Simulation summary

FeTi$_2$Si$_2$ (P4/mbm, no. 127), (100) in-plane biaxial strain of +0.5% | r2SCAN meta-GGA | calculated band gap 0.0 eV
C$_8$H$_{10}$N$_2$O$_6$ (P1, no. 1), pressurized to 4.5 GPa | rVV10 | volume 8 Å³/atom [lab value: C8H10N2O6 (P1) at ambient pressure: volume = 9.63 Å³/atom (293 K, diffraction)]